NbO6PbSr2 in No. 123
functional: MACE-MPA-0 (machine-learned potential)
formation energy: -2.41 eV/atom

NbS4Sn in No. 10
functional: HSE06 hybrid DFT
calculated band gap: 0.00 eV

Pt5Ni3Ge2Si6 in Pm, -2.4% uniaxial strain along [100]
functional: PET-OMat-S (machine-learned potential)
volume: 14.4 Å³/atom

CuOSSb in No. 160
functional: SevenNet-0 (machine-learned potential)
bulk modulus: 49 GPa

CdP2Ru in No. 160, on the lattice of ZnRuP2
functional: r2SCAN meta-GGA
calculated band gap: 0.00 eV

Hf4Se10Zr in No. 164
functional: MACE-MPA-0+D3(BJ) (machine-learned potential)
bulk modulus: 31 GPa

HfO6SnZn2 in No. 146
functional: DFT (PBE)
bulk modulus: 123 GPa

CaMoO6Zr in No. 149
functional: MACE-MPA-0 (machine-learned potential)
elastic constant C44: 28.48 GPa
Poisson's ratio (Hill average): 0.305
longitudinal speed of sound in a polycrystal: 5.706 km/s
transverse speed of sound in a polycrystal: 3.022 km/s
elastic Debye temperature: 416.2 K

CrHI in No. 194
functional: DFT (PBE)
net magnetic moment: 1.33 μB/atom

S (sulphur) in No. 51
functional: DFT-LDA
volume: 17.0 Å³/atom
experimental value: S (Fddd): volume 25.76 Å³/atom (298 K, diffraction)

S2Se8Sn4Zr in No. 164, at 6 GPa
functional: PBE+D3(BJ)
lattice constant a: 3.702 Å
lattice constant c: 27.64 Å
density: 6.387 g/cm³
mean distance to the nearest neighbour: 2.647 Å

AlNbC2 in P3m1
functional: DFT (PBEsol)
density: 5.043 g/cm³
mean distance to the nearest neighbour: 2.052 Å
lattice constant a: 3.520 Å
lattice constant c: 8.832 Å
mean distance from the Nb site to its first shell of neighbours: 2.095 Å

VO (vanadium monoxide) in No. 119, on the lattice of FeO
functional: DFT-LDA
density of states within about 0.4 eV of the Fermi level: 1.079 states/eV per atom
largest spin moment on one atom: 0.822 μB

PdPtBr4 in Pc
functional: HSE06 hybrid DFT
calculated smallest direct gap: 2.170 eV

WSe2 (tungsten diselenide), isolated sheet
functional: DFT (PBE)
mean in-plane Young's modulus of the sheet: 115.0 N/m

half-Heusler GePtTi, -0.5% biaxial strain in the (111) plane
functional: DFT (PBE)
energy relative to the unstrained cell: 0.788 meV/atom
mean in-plane stress, positive in tension: -1.417 GPa

Ga6N8SiZn in No. 6, at 9 GPa
functional: PBE0@PBE
calculated smallest direct gap: 4.159 eV

B2 MnPd
functional: DFT (PBEsol)
volume: 14.2 Å³/atom
experimental value: volume 15.63 Å³/atom (diffraction)

Ni2PdSn2 in No. 51
functional: DFT (PBE)
volume: 16.3 Å³/atom

MoS6Te2W3 in No. 6, +0.75% biaxial strain in the (001) plane
functional: PBE0@PBE
calculated smallest direct gap: 2.570 eV

BaHfO6PbZr in No. 47, +1% uniaxial strain along [010]
functional: r2SCAN meta-GGA
calculated smallest direct gap: 4.113 eV

Ga4BAs5 in R3m
functional: GFN1-xTB (tight binding)
remark: without LO-TO splitting
highest zone-center phonon frequency: 588 cm-1

GaIn3NSb3 in No. 38
functional: PET-MAD-S 1.6 (machine-learned potential)
shear modulus (Hill average): 22.37 GPa
Young's modulus (Hill average): 58.98 GPa
Poisson's ratio (Hill average): 0.318
Vickers hardness (empirical estimate): 3.378 GPa
longitudinal speed of sound in a polycrystal: 3.761 km/s
transverse speed of sound in a polycrystal: 1.942 km/s

tetragonal perovskite barium titanium oxide, +1.5% biaxial strain in the (001) plane
functional: rigid-ion Morse (force field)
remark: doubtful
energy relative to the unstrained cell: 3.565 meV/atom
mean in-plane stress, positive in tension: 2.920 GPa